Q: What does r2SCAN+U give for NaLaVO4 [#107]?
A: The largest atom-resolved magnetic moment is 0.70 μB, the Js is 0.00 T and the E(lowest non-FM order) − E(FM) is -67 meV per magnetic atom.

Task: estimate the r²SCAN result for Ba2Mn2BiAs3 [#44].
Answer: largest atom-resolved magnetic moment 4.03 μB and E(lowest non-FM order) − E(FM) -399.5 meV per magnetic atom

Q: What does r²SCAN give for Mn2Rh4Se3S5 [#6]?
A: The largest atom-resolved magnetic moment is 4.18 μB, the Js is 0.00 T and the E(lowest non-FM order) − E(FM) is -43 meV per magnetic atom.

Task: estimate the r2SCAN+U result for CoThV2O8 [#119] (remark: the magnetic order is undecided).
Answer: largest atom-resolved magnetic moment 2.73 μB, Js 0.22 T and E(lowest non-FM order) − E(FM) 0.0 meV per magnetic atom

Q: What does r²SCAN give for Fe2SiSe4 [#111]?
A: The largest atom-resolved magnetic moment is 3.22 μB, the Js is 0.00 T and the E(lowest non-FM order) − E(FM) is -169.7 meV per magnetic atom.
When Fe2SiSe4 (olivine-type orthorhombic, Pnma) is measured, the ordered moment is 4.04 μB (for Fe, 80 K, powder neutron diffraction).

Task: estimate the r2SCAN+rVV10 result for EuYO2(OH)2 [#11] (remark: the magnetic order is undecided).
Answer: largest atom-resolved magnetic moment 5.95 μB, Js 0.77 T and E(lowest non-FM order) − E(FM) 0.0 meV per magnetic atom

Task: estimate the GGA-PBE result for LiMnFeGe [#216].
Answer: largest atom-resolved magnetic moment 2.65 μB, Js 0.00 T, magnitude of the spin polarisation P at the Fermi energy 0.0 % and E(lowest non-FM order) − E(FM) -9.2 meV per magnetic atom

Q: What does r2SCAN+rVV10 give for Mn3Rh3IrSb [#160]?
A: The largest atom-resolved magnetic moment is 3.95 μB, the Js is 1.40 T, the magnitude of the spin polarisation P at the Fermi energy is 100 % and the E(lowest non-FM order) − E(FM) is 41.8 meV per magnetic atom.

Task: estimate the r2SCAN+U result for SrLaMnWO6 [I-4].
Answer: largest atom-resolved magnetic moment 4.13 μB, Js 0.00 T and E(lowest non-FM order) − E(FM) -34 meV per magnetic atom

Q: What does r²SCAN give for MnCrO4 [#65]?
A: The largest atom-resolved magnetic moment is 2.43 μB, the Js is 0.00 T, the magnitude of the spin polarisation P at the Fermi energy is 0.0 % and the E(lowest non-FM order) − E(FM) is -14 meV per magnetic atom.
In the lab, Mn0.5Cr0.5O2 (alloy, orthorhombically distorted rutile, CaCl2 type, Pnnm) shows a saturation moment per atom of 0.107 μB.

Task: estimate the r2SCAN+rVV10 result for Cs2CuBr2Cl2 [#139] (remark: the magnetic order is undecided).
Answer: largest atom-resolved magnetic moment 0.55 μB, Js 0.05 T, magnitude of the spin polarisation P at the Fermi energy 100 % and E(lowest non-FM order) − E(FM) 0.0 meV per magnetic atom

Task: estimate the r2SCAN+U+rVV10 result for VCl2 [#227].
Answer: largest atom-resolved magnetic moment 2.47 μB, Js 0.00 T and E(lowest non-FM order) − E(FM) -37 meV per magnetic atom

Task: estimate the GGA-PBE result for YMnPd2Sb2 [#115].
Answer: largest atom-resolved magnetic moment 4.08 μB, Js 0.36 T, magnitude of the spin polarisation P at the Fermi energy 48 % and E(lowest non-FM order) − E(FM) 56 meV per magnetic atom

Task: estimate the r2SCAN+U result for Rb2NiPdF6 [P4/mmm].
Answer: largest atom-resolved magnetic moment 1.72 μB, Js 0.00 T and E(lowest non-FM order) − E(FM) -201 meV per magnetic atom

Task: estimate the r2SCAN+rVV10 result for TiVBr2Cl2 [#13].
Answer: largest atom-resolved magnetic moment 2.36 μB, Js 0.00 T and E(lowest non-FM order) − E(FM) -160 meV per magnetic atom

Task: estimate the r²SCAN result for EuGdAs [#139].
Answer: largest atom-resolved magnetic moment 7.54 μB, Js 2.16 T, magnitude of the spin polarisation P at the Fermi energy 67 % and E(lowest non-FM order) − E(FM) 42.6 meV per magnetic atom

Q: What does r2SCAN+rVV10 give for Ba3Mn2O5Br [#123]?
A: The largest atom-resolved magnetic moment is 3.52 μB, the Js is 0.00 T, the magnitude of the spin polarisation P at the Fermi energy is 0.0 % and the E(lowest non-FM order) − E(FM) is -82 meV per magnetic atom.

Task: estimate the r²SCAN result for MnFeGaGe2 [#156].
Answer: largest atom-resolved magnetic moment 3.16 μB, Js 0.00 T, magnitude of the spin polarisation P at the Fermi energy 0.0 % and E(lowest non-FM order) − E(FM) -29.7 meV per magnetic atom

Task: estimate the r2SCAN+rVV10 result for K2LiCrI6 [#164].
Answer: largest atom-resolved magnetic moment 3.08 μB, Js 0.00 T and E(lowest non-FM order) − E(FM) -5 meV per magnetic atom

Q: What does r2SCAN+rVV10 give for Sr2Cr(BO3)2 [#12]?
A: The largest atom-resolved magnetic moment is 2.86 μB, the Js is 0.00 T and the E(lowest non-FM order) − E(FM) is -130 meV per magnetic atom.

Q: What does r2SCANh give for K6VAsTe3 [#186]?
A: The largest atom-resolved magnetic moment is 1.93 μB and the Js is 0.06 T.

Task: estimate the r2SCAN+U result for Fe3W3O8 [C2] (remark: the magnetic order is undecided).
Answer: largest atom-resolved magnetic moment 3.47 μB, Js 0.00 T and E(lowest non-FM order) − E(FM) -12 meV per magnetic atom

Q: What does r²SCAN give for tolbachite (CuCl2) [C2/m]?
A: The largest atom-resolved magnetic moment is 0.57 μB, the Js is 0.00 T and the E(lowest non-FM order) − E(FM) is -11 meV per magnetic atom.
When CuCl2 (C2/m) is measured, the ordered moment is 0.5 μB (for Cu, at 2 K, by neutron diffraction, on a powder).

Q: What does r²SCAN give for CoV2O6 [#136]?
A: The largest atom-resolved magnetic moment is 0.44 μB, the Js is 0.14 T, the magnitude of the spin polarisation P at the Fermi energy is 100 % and the E(lowest non-FM order) − E(FM) is 9 meV per magnetic atom.
In experiments on CoV2O6 (C2/m), the ordered moment is 4.77 μB (for Co, 4 K, neutron powder diffraction). In experiments on CoV2O6 (P-1), the saturation moment per atom is 0.3222 μB (powder, in a saturating field, 2 K, magnetisation isotherm).

Task: estimate the r2SCAN+U result for KYCo2O5 [#113].
Answer: largest atom-resolved magnetic moment 2.77 μB, Js 0.00 T and E(lowest non-FM order) − E(FM) -291 meV per magnetic atom

Q: What does r2SCAN+U give for Fe3VO6 [Pna21]?
A: The largest atom-resolved magnetic moment is 3.90 μB and the E(lowest non-FM order) − E(FM) is -179 meV per magnetic atom.

Q: What does r2SCAN+U give for CsNa2FeF6 [#12]?
A: The largest atom-resolved magnetic moment is 4.00 μB, the Js is 0.00 T and the E(lowest non-FM order) − E(FM) is -18 meV per magnetic atom.

Q: What does GGA-PBE give for NaGdSe2 [#166]?
A: The largest atom-resolved magnetic moment is 6.90 μB, the Js is 0.00 T and the E(lowest non-FM order) − E(FM) is -5 meV per magnetic atom.

Task: estimate the r²SCAN result for filled skutterudite YbCo4P12 (remark: the magnetic order is undecided).
Answer: largest atom-resolved magnetic moment 0.18 μB, Js 0.05 T, magnitude of the spin polarisation P at the Fermi energy 18 % and E(lowest non-FM order) − E(FM) 2 meV per magnetic atom

Task: estimate the r2SCANh result for FeVO3 [#148].
Answer: largest atom-resolved magnetic moment 3.86 μB, Js 0.70 T and E(lowest non-FM order) − E(FM) -188 meV per magnetic atom
As measured, FeVO3 (phase not stated) has a saturation moment per atom of 0.03 μB (4.2 K, at 11 kG, weak net moment, vibrating coil magnetometer).

Task: estimate the r2SCAN+rVV10 result for KMn4AsSe3 [Cmcm].
Answer: largest atom-resolved magnetic moment 4.02 μB, Js 0.00 T and E(lowest non-FM order) − E(FM) -434 meV per magnetic atom

Task: estimate the r2SCAN+U result for MnV2O6 [#15].
Answer: largest atom-resolved magnetic moment 4.11 μB, Js 0.46 T and E(lowest non-FM order) − E(FM) 3 meV per magnetic atom